We ran PBE+D3(BJ) on ordered In0.75Ga0.25Te0.25Se0.75 (P3m1) and found that its a-axis lattice constant is 4.046 Å, its c-axis lattice parameter is 16.54 Å, its D_calc is 5.514 g/cm^3, its ⟨dNN⟩ is 2.653 Å, its smallest first-neighbour distance of indium is 2.618 Å and its largest In–ligand distance in the first coordination shell is 2.791 Å.

When BaSrRu2O6 (Amm2) (+1% biaxial strain in the (010) plane, other dimensions held) is calculated with GGA-PBEsol, the DOS near EF (about ±0.2 eV) is 0.638 states/eV per atom, the total energy per atom referenced to zero strain is 2.885 meV atom⁻¹ and the mean in-plane stress (negative in compression) is 3.921 GPa.

When ordered Cd0.5Zn0.5S (P3m1) (P3m1 order with 38% unlike pairs) is calculated with Stillinger-Weber (force field), the V/N is 22.1 Å3/atom.

We ran GGA-PBEsol on AlO8Sc3Zn2 (R-3m) (-1% biaxial strain in the (0001) plane) and found that its a-axis lattice constant is 6.040 Å, its c-axis lattice parameter is 14.73 Å, its D_calc is 4.503 g/cm^3, its ⟨dNN⟩ is 1.979 Å, its smallest first-neighbour distance of aluminum is 1.958 Å and its largest Al–ligand distance in the first coordination shell is 1.958 Å.

We ran HSE on rutile F2Mg (P42/mnm) (at 5 GPa) and found that its theoretical direct band gap is 9.826 eV. Experimentally, F2Mg (P42/mnm) at ambient pressure has an optical gap of 11.8 eV (single crystal, approximate one-photon absorption edge).

We ran LDA on Sn4S5Te3 (Cm) (+3% biaxial strain in the (100) plane) and found that its theoretical band gap is 0.00 eV.

When Cl2Cu (P4/mmm) is calculated with PBE+D3(BJ), the V/N is 25.0 Å3/atom. As measured, Cl2Cu (C2/m) has a volume of 21.92 Å³/atom (diffraction).

We ran HSEsol on Cd3O2Se (P-3m1) and found that its theoretical band gap is 0.00 eV.

We ran PET-MAD-S 1.6 (machine-learned potential) on Li6SnWS8 (P-42m) and found that its V/N is 27.3 Å3/atom.

When FePd (P-6m2) is calculated with GGA-PBEsol, the longitudinal sound velocity vl (polycrystalline) is 5.344 km/s, the isotropic aggregate VS is 2.689 km/s and the θD^el is 379.6 K.

We ran LDA on InP (P4/nmm) and found that its theoretical band gap is 0.00 eV. Measurements on InP (phase not stated) find a band gap of 1.34 eV (direct, optical).

When In2TeS (Fmmm) is calculated with GGA-PBEsol, the minimum optical phonon frequency ω_min at the Γ point (imaginary modes negative) is -41.35 cm⁻¹.

We ran rVV10 on B2GaN2Sb (Cm) (at 2 GPa) and found that its V/N is 17.8 Å3/atom.

When Ni6BSn2 (P-62m) is calculated with MACE-MPA-0 (machine-learned potential), the V/N is 12.6 Å3/atom.

We ran GGA-PBEsol on MoN2Nb (P-3m1) (-1% uniaxial strain along [0001]) and found that its DOS near EF (about ±0.2 eV) is 0.394 states/eV per atom.

We ran MACE-MPA-0 (machine-learned potential) on BeTe4Zn3 (Cm) (+1% uniaxial strain along [001]) and found that its V/N is 28.1 Å3/atom.